Calculated properties

tantalum lead carbide (Ta2PbC) (space group P63/mmc) / r2SCAN / atomic volume: 16.5 Å³ per atom
sodium iridium selenide (NaIrSe2) (space group P-3m1), (10-12) facet / r²SCAN+rVV10 / surface energy per unit area: 0.82 J/m^2
CaGe(BO3)2 (space group R-3) / r2SCAN / B_0: 143 GPa
Ca2InO(OH)3 (space group R3m) / r2SCAN / magnetic moment per atom: 0.00 Bohr magnetons per atom
lead scandium telluride (PbSc3Te6) (space group C2/m) / PBEsol / ρ_ph(300 K) along the most conductive axis: 33.44 micro-ohm cm / ratio of the resistivity along the least conductive direction to that along the most conductive: 71.63 / Ziman resistivity ρ_e-ph at T = 77 K: 9.59 micro-ohm cm / phonon-limited (1/ρ)(dρ/dT) at T = 300 K: 0.352 % per K / τ_Drude(300 K): 18.1 fs / Drude plasma frequency ω_p from PBEsol: 2.32 eV
NaGa4N4H (space group P3m1) / HSE06 / calculated VBM–CBM gap: 2.34 eV
half-Heusler MgPtSb / r2SCAN / magnetic moment per atom: 0.00 Bohr magnetons per atom
Mo2Tc intermetallic (space group P-3m1) / PBEsol / logarithmic average phonon frequency ω_log: 16.1 meV / London magnetic penetration depth of the defect-free crystal: 42 nm / clean-limit coherence length: 10 nm / superconducting gap variation over the Fermi surface: 28 % / λ × mean-squared phonon energy: 506 meV²
Ag2Al7 (space group P-31m) / r2SCAN / magnetic moment per atom: 0.00 Bohr magnetons per atom
K4CdGa12Sb6P4 (space group I-43m) / HSE06 / calculated VBM–CBM gap: 1.09 eV
Li2CuSb (space group P63/mmc) / r2SCAN / atomic volume: 18.1 Å³ per atom
cesium vanadium selenide (Cs2VSe3) (space group C2/m) / HSE06 / calculated direct band gap: 2.36 eV / calculated E_g^SOC: 2.32 eV
beryllium aluminum sulfide (BeAl2S4) (space group Pnma) / r²SCAN+rVV10 / ρ: 2.75 g/cm^3 / decomposition energy (negative if stable): 13 meV/atom / cohesive energy (E_coh): 4.62 eV per atom
ZnPt2Al2O5HF (space group P3m1) / a learned potential, on a structure that the potential relaxed and DFT didn't / volume of the MLFF-optimized structure without DFT optimization: 9.90 Å³ per atom / E_f (MLIP energy and geometry, not DFT-relaxed): -2.061 eV per atom / ΔE_MLIP vs. competing phases (MLIP-relaxed, not DFT-relaxed): 148 meV/atom
SrMgNiH4 (space group P213) / r2SCAN / ΔH_f: -0.49 eV per atom
cesium gadolinium copper sulfide (CsGd2CuS4) (space group Cmcm) / r²SCAN+rVV10 / magnetic moment per atom: 0.00 Bohr magnetons per atom
gold gallium aluminum nitride (Au10Ga2Al33N35) (space group P3m1) / r2SCAN / atomic volume: 11.4 Å³ per atom
iron cobalt phosphide (FeCoP2) (space group P21/c) / r²SCAN+DMFT at 600 K with no U on the anions and a fixed double counting / DMFT-calculated visible light transmission (VLT) through a 10 nm metal layer: 27 % / PM-phase bandgap E_g in the DMFT calculation of optical spectra: 0.0 eV / DMFT optical spectral weight below 0.5 eV relative to band theory: 96 % / DMFT absorption coefficient at 5000 nm: 8.7 per μm / reflectivity at 5000 nm (DMFT): 55 % / DMFT solar absorptance of a flat surface: 51 %
ZrNbC2 (space group P4/mmm) / r2SCAN / rigidity modulus: 193 GPa / Young's modulus E: 466 GPa [lab value: Zr0.5Nb0.5C (alloy, Fm-3m): Young's modulus 451 GPa (before irradiation)]
cubic SrVO3 (space group Pm-3m) / PBEsol (remark: the magnetic order is undecided) / magnetic moment per atom: 0.04 Bohr magnetons per atom
yttrium niobium oxide (YNbO3) (space group Pca21) / r²SCAN with independent particles and HSE06's gap, at long wavelengths / IPA birefringence Δn(0) in the static limit: 0.667 / independent-particle refractive index in the long-wavelength limit: 2.55
copper beryllium aluminum oxide (CuBeAlO3) (space group P3m1), temperature: 300, grain: 20 / r2SCAN / c-axis κ_lat at 300 K from first-principles Boltzmann transport (r²SCAN): 55.21 W/m·K
ZnGaNOF6 (space group Pnma), (110) surface / r²SCAN+rVV10 / surface energy per unit area: 0.58 J/m^2
scandium zirconium carbide (ScZrC2) (space group R-3m), spin-orbit: if heavy / anisotropic Eliashberg theory in r²SCAN / anisotropic Eliashberg Tc with the r2SCAN functional (incl. SOC correction, if any): 2.9 K
barium magnesium phosphide (BaMg2P2) (space group P-3m1) / HSE06 / calculated VBM–CBM gap: 1.79 eV
beryllium cobalt oxide (BeCo2O4) (space group Fd-3m), temperature: 300, mass of: Be, mass: 1.0 / Boltzmann equation in r²SCAN+U, with Be's mass set to 1 / directionally averaged κ_L at 300 K from the r2SCAN+U phonon BTE with one element's mass altered: 170.12 W/m·K / largest eigenvalue of the κ_l tensor at 300 K (Peierls–Boltzmann equation, r2SCAN+U, mass of one species rescaled): 170.12 W/m·K / κ_lat along the lowest-conductivity axis (T = 300 K, BTE, r²SCAN+U, mass of one atomic species changed): 170.12 W/m·K / ratio of κ_ph in the most conductive direction to that in the least conductive at 300 K with one element assigned a different mass (BTE, r2SCAN with Hubbard U): 1.00 / r2SCAN+U BTE mean phonon thermal conductivity κ_ph at 300 K with no isotope disorder and the mass of one element substituted: 170.53 W/m·K / mean phonon Γ/ω at 300 K (r2SCAN+U BTE, atomic mass of one species altered): 0.12 %
BaTeO3 (space group R-3) / HSE06 / calculated VBM–CBM gap: 5.27 eV [lab value: BaTeO3 (P21/m): band gap 3.7 eV (powder, diffuse reflectance)]
gallium telluride (Ga2Te5) (space group I4/m), temperature: 600, bands: hse06, carriers: electrons, doping: 19 / strained cells' stresses (r²SCAN+rVV10) / longitudinal (P-wave) modulus fed into AMSET: 52 GPa
zinc hafnium titanium nitride (Zn2HfTiN4) (space group Pc) / r2SCAN / ρ: 6.78 g/cm^3 / decomposition energy (negative if stable): 26 meV/atom / cohesive energy (E_coh): 5.24 eV per atom
Li2CuVSe2S2 (space group Pmn21) / Boltzmann equation in r²SCAN / coherence fraction κ_C/(κ_P + κ_C) at 300 K from r2SCAN BTE calculations: 3.85 % / maximum-to-minimum directional phonon thermal conductivity ratio at 300 K from the r²SCAN functional: 1.8 / smallest principal value of the lattice thermal conductivity tensor at 300 K calculated with the r²SCAN functional: 2.32 W/m·K / average frequency-normalised phonon broadening at 300 K at the r2SCAN level: 2.9 % / average κ_L at 300 K (BTE, r2SCAN): 3.17 W/m·K
copper cobalt gallium sulfide (Cu14CoGa5S20) (space group I-4) / r2SCAN / atomic volume: 18.0 Å³ per atom
CuTeSeI (space group P21/c), (001) surface / r²SCAN+rVV10 / surface energy per unit area: 0.18 J/m^2